1. Ta6Mo (C2/m): r2SCAN R at λ = 450 nm 47 %, R at λ = 550 nm 47 %, R at λ = 633 nm 50 %, R at λ = 650 nm 51 %
2. cerium scandate (No. 62): r²SCAN+U bulk modulus B_0 169 GPa [observed: bulk modulus = 177 GPa (orthorhombic perovskite, 300 K, synchrotron powder XRD)]
3. FeNi9Si2 (No. 123): r2SCAN hyperbolic spectral bandwidth Δ(ħω) 0.00 eV, mean interband ε″ (800–2500 nm) 63
4. Ba2YMg2Bi4 (No. 12): r²SCAN+rVV10 V/N 33.6 Å³/atom